Simulation summary

Q: What does r²SCANh give for C15 ScAl2?
A: The unit cell dimension a is 7.547 angstrom.
When it is measured, a = 7.58 Å (powder XRD).

Task: estimate the PET-OMat (a learned potential that was trained on PBE), at its own relaxed structure and not DFT's result for ZrPt [Cmcm].
Answer: average volume per atom 19.3 Å³ per atom
In the lab, ZrPt (Pm-3m) shows a volume of 18.13 Å³/atom (diffraction).

Task: estimate the revTPSS result for zinc-blende BAs.
Answer: bulk elastic modulus 140 GPa
In experiments on it, the bulk modulus is 148 GPa (zinc blende).

Task: estimate the HSE06+D3 result for cubic BaSnO3.
Answer: calculated energy band gap 2.96 eV
As measured, it has a band gap of 2.99 eV (cubic perovskite, single crystal, 300 K, optical absorption).

Q: What does B3LYP give for orthorhombic Ag2Nb(S2)(P2S6) [#62]?
A: The unit cell dimension a is 12.805 angstrom, the lattice constant b is 27.212 angstrom and the lattice parameter c is 7.010 angstrom.
When it is measured, a = 12.219, b = 26.372, c = 6.752 Å (diffraction, on the paper's own axes).

Task: estimate the PBE+D3 result for orthorhombic calcium niobium oxide CaNb2O6 [#60].
Answer: total (electronic + ionic) dielectric constant 20.4
In experiments on it, the static permittivity is 22.8 (298 K, component 11, at 5-500 kHz).

Task: estimate the B3LYP result for orthorhombic Gd-Pt compound GdPt [#62].
Answer: average volume per atom 23.7 Å³ per atom
When it is measured, the volume is 22.25 Å³/atom (diffraction).

Q: What does OFR2 give for cooperite (PtS)?
A: The formation energy is -0.46 eV/atom.
As measured, PtS (P42/mmc) has a formation enthalpy of -19.86 kcal/mol (298 K).

Task: estimate the PBE0 result for LiSrAlF6 (LiSAF).
Answer: formation energy -3.76 eV/atom

Q: What does SCAN give for CrB-type NbB?
A: The longitudinal sound velocity is 8.48 km s⁻¹, the transverse acoustic velocity is 5.20 km s⁻¹ and the θD is 758 K.
When it is measured, the Debye temperature is 566 K (0 K).

Q: What does r²SCAN give for monoclinic gold chloride AuCl3 [#14]?
A: The average volume per atom is 27.9 Å³ per atom.
In the lab, it shows a volume of 26.81 Å³/atom (diffraction).

Task: estimate the r²SCAN result for tetragonal lanthanum cobalt germanide LaCoGe3 [#107].
Answer: lattice parameter c 9.850 angstrom
In the lab, it shows a = 4.351, c = 9.872 Å (tetragonal BaNiSn3 type, 300 K, powder X-ray diffraction).

Q: What does revPBE+D3 give for rock-salt RbBr [#225]?
A: The unit cell dimension a is 6.957 angstrom.
In experiments on it, a = 6.891 Å (293 K, X-ray back-reflection).

Task: estimate the r²SCAN+D3 result for TbMnO3 [Pnma] (remark: in its own antiferromagnetic order; 4f moments left out).
Answer: magnetization M 0.00 μB/atom

Q: What does r²SCANh give for n = 2 Ruddlesden–Popper Sr3Ti2O7?
A: The calculated energy band gap is 3.21 eV.
Measurements on it find a band gap of 3.2 eV (layered perovskite).

Q: What does PBE+D3 give for monoclinic indium chloride InCl3 [#12]?
A: The unit cell dimension a is 6.466 angstrom, the lattice constant b is 11.183 angstrom, the lattice parameter c is 6.351 angstrom and the β angle is 109.39 °.
Measurements on InCl3 (C2/m) find a = 6.415, b = 11.09, c = 6.292 Å (229.99 K, X-ray diffraction, on the paper's own axes).

Q: What does HSE06, corrected for spin-orbit coupling give for antifluorite Mg2Sn [Fm-3m]?
A: The formation energy is -0.24 eV/atom.
In the lab, Mg2Sn (Fm-3m) shows a formation enthalpy of -18.3 kcal/mol (298 K).

Q: What does PBE+D3 give for filled skutterudite CeFe4P12?
A: The c33 is 382 GPa, the c44 is 135 GPa and the c66 is 135 GPa.

Q: What does vdW-DF2 give for 1T-SnSe2 [#164]?
A: The unit cell dimension a is 4.044 angstrom and the lattice parameter c is 6.317 angstrom.
Measurements on SnSe2 (P-3m1) find a = 3.81, c = 6.14 Å (single crystal).

Q: What does AM05 give for tetragonal cesium mercury sulfide Cs2Hg6S7 [#102]?
A: The unit cell dimension a is 14.084 angstrom and the lattice parameter c is 4.191 angstrom.
Experimentally, Cs2Hg6S7 (P42nm) has a = 14.063, c = 4.189 Å (215 K, diffraction).

Task: estimate the r²SCAN result for palmierite-type Sr3(PO4)2.
Answer: bulk elastic modulus 96 GPa
As measured, it has a bulk modulus of 89.5 GPa (powder, room-temperature synchrotron XRD in multianvil press to 20 GPa).

Q: What does r²SCAN+rVV10 give for orthorhombic perovskite SmFeO3?
A: The average volume per atom is 11.5 Å³ per atom.
As measured, it has a volume of 11.64 Å³/atom (296 K, diffraction).

Task: estimate the PBE+U result for cubic CoO [#225] (remark: in its own antiferromagnetic order).
Answer: magnetization M 0.00 μB/atom

Task: estimate the r²SCAN+rVV10 result for B1 NaCl.
Answer: zone-center TO phonon frequency 184 cm-1
Experimentally, NaCl (Fm-3m) has a zone-centre TO phonon of 165 cm⁻¹ (300 K, absorption spectra).